[r²SCAN] NiCrO4 (#63): volume per atom = 11.3 Å3/atom; vs expt.: volume 11.57 Å³/atom (diffraction)
[r²SCAN] VFe2Be(311) slab (#225): workfunction = 4.10 eV
[r²SCAN] Ba3In2(PO4)4(110) slab (#14) (remark: may be polar): surface energy per unit area = 0.84 J m-2
[r²SCAN] Ac2HgS4 (#12): volume per atom = 31.6 Å3/atom
[HSE06+D3] HoSc15In16S48 (#1): E_f = -1.43 eV per atom
[r²SCAN] Ba3CaSn2O6 (#164): bulk modulus K = 67 GPa
[r2SCAN+rVV10] hexagonal Laves phase YOs2(10-11) slab: workfunction = 3.37 eV
[r2SCAN+rVV10] SrPb3S4 (#166): volume per atom = 26.6 Å3/atom